DFT results

ZnHgCd₂S₄ in Cm by r2SCAN+rVV10 (remark: doubtful: it includes the strain energy of another functional's geometry) → formation energy per atom -0.67 eV/atom
NiCu₂Co in Cm, keeping the CoPt₂Ni lattice by optB88-vdW → D(E) averaged from about 0.2 eV below to about 0.2 eV above E_F 1.132 states/eV per atom, average band velocity magnitude at E_F 2.282 10⁵ m/s, electron spin polarization in an energy window around E_F -65.54 %, largest single-site spin moment (m_max) 1.756 μ_B
CuAu-ordered InGaP2 in P-4m2 by DFT-r2SCAN → volume per atom 22.9 Å3/atom
Ti₂ZrHfO₈ in P422 by MACE-MPA-0 (machine-learned potential) → min. optical phonon freq. at Γ (imag. as negative) 52.75 cm^-1
huebnerite manganese(II) tungstate by r2SCAN+rVV10 (remark: doubtful) → average electron effective mass 2.21 m_e
Ni₂PtPdSi₄ in Pm, ε_[010] = +4.5%, uniaxial by DFT-r2SCAN → lattice constant a 5.301 Å, unit cell dimension b 3.597 Å, lattice constant c 5.731 Å, volumetric mass density 8.073 g cm⁻³, average nearest-neighbor distance 2.351 Å, d_min(Si–first shell) 2.339 Å
WTa₃C₄ in R3̄m, ε_[0001] = -1%, uniaxial by rev-vdW-DF2 → D(E) averaged from about 0.2 eV below to about 0.2 eV above E_F 0.336 states/eV per atom
TiHfSrBaO₆ in Pmmm by PET-MAD-S 1.6+D3(BJ) (machine-learned potential) → volume per atom 13.2 Å3/atom
Ta₂LiAgO₆ in R3 by RPBE (remark: doubtful: it includes the strain energy of another functional's geometry) → formation energy per atom -2.18 eV/atom
Hf₃Sn₄GeN₈ in Pm by DFT (LDA) → lattice constant a 5.339 Å, unit cell dimension b 5.838 Å, lattice constant c 7.944 Å, volumetric mass density 8.014 g cm⁻³, average nearest-neighbor distance 2.015 Å, conventional unit cell angle β 90.53 degrees
strontium hydride in Pnma, keeping the BaH₂ lattice by DFT-PBE → theoretical band gap 3.10 eV
AlGa₂PAs₂ in P3m1 by DFT-PBEsol (remark: without LO-TO splitting) → maximum zone-center phonon frequency (no LO-TO splitting) 412 cm^-1
4H-silicon in P6₃/mmc, (112̄0) in-plane biaxial strain of +2% by CHGNet 0.3.0 (machine-learned potential) → volume per atom 20.9 Å3/atom; vs experiment: unstrained Si (Fd-3m): volume 20.02 Å³/atom (298 K, diffraction)
germanium monotelluride, freestanding sheet by PW91 → electron affinity χ 3.38 eV
WSTe, freestanding sheet by PBEsol+SOC (remark: doubtful) → electron affinity χ 4.54 eV
B2 nickel monoaluminide by DFT (LDA) → lattice constant a 2.837 Å, volumetric mass density 6.229 g cm⁻³, average nearest-neighbor distance 2.457 Å; vs experiment: a = 2.88 Å (B2, kappa-iii precipitate in cast nickel-aluminium bronze), density 5.9 g/cm³ (B2, approximate)
NiCoSi₂ in P2₁, ε_[100] = -1%, uniaxial by DFT-PBEsol → lattice constant a 4.369 Å, unit cell dimension b 4.434 Å, lattice constant c 4.439 Å, volumetric mass density 6.713 g cm⁻³, average nearest-neighbor distance 2.315 Å, d_min(Ni–first shell) 2.330 Å
Si₂CGe in Pmn2₁, (001) in-plane biaxial strain of +0.75% by GFN1-xTB (tight binding) (remark: doubtful: it relaxed to a cell whose proportions differ from the given one's by over 8%) → volume per atom 16.5 Å3/atom
ordered TiSi₀.₅Ge₀.₅ in Pmmm by LDA+SOC → D(E) averaged from about 0.2 eV below to about 0.2 eV above E_F 0.618 states/eV per atom
AlSc₂N₃ in P3̄m1 by DFT-PBEsol → volume per atom 10.2 Å3/atom
Ti₂LaKO₆ in Amm2 by DFT-r2SCAN (remark: doubtful: it includes the strain energy of another functional's geometry) → formation energy per atom -3.38 eV/atom
ReMo₃S₈ in Imm2, (010) in-plane biaxial strain of -0.5% by PBE+D3(BJ) → lattice constant a 3.118 Å, unit cell dimension b 24.15 Å, lattice constant c 5.425 Å, volumetric mass density 5.939 g cm⁻³, average nearest-neighbor distance 2.390 Å, d_min(Re–first shell) 2.371 Å
Rb₂TeCl₃I₃ in R3m by DFT-PBEsol (remark: doubtful) → hole eff. mass (directional harmonic avg.) 1.584 m_e
spinel cadmium chromite, ferromagnetic (001) planes stacked antiferromagnetically by DFT-PBEsol → theoretical band gap 1.05 eV
ordered W₀.₅Mo₀.₅Te₂, freestanding sheet by RPBE → ionisation energy 4.74 eV
corundum-type rhodium sesquioxide by DFT-PBE → average electron effective mass 2.64 m_e
Y3Sc2InN6 in P2/m, -0.75% uniaxial strain along [100] by PET-OMat-S+D3(BJ) (machine-learned potential) → energy relative to the unstrained structure 0.666 meV per atom, longitudinal stress in uniaxial tension (+) or compression (−) -2.138 GPa
cubic HfO2 in Fm-3m by DFT-PBE → theoretical band gap 3.88 eV; vs experiment: HfO2 (phase not stated): band gap 6.0 eV (gate oxide)
SnHf₃O₈ in P4̄m2, at 12 GPa by DFT-PBEsol (remark: doubtful) → hole eff. mass (directional harmonic avg.) 1.429 m_e
NiPt₂TiSi₄ in Pm, (010) in-plane biaxial strain of +0.8% by DFT-PBE → D(E) averaged from about 0.2 eV below to about 0.2 eV above E_F 0.597 states/eV per atom, energy relative to the unstrained structure 0.983 meV per atom, average in-plane normal stress (+ tensile, − compressive) 1.348 GPa
PtRuBe₂ in P4/mmm, at 4 GPa by DFT-PBEsol → volume per atom 10.6 Å3/atom
Sn₂K₂O₃ in I2₁3, (111) in-plane biaxial strain of +1.6% by HSE06@PBE → theoretical minimum direct band gap 1.893 eV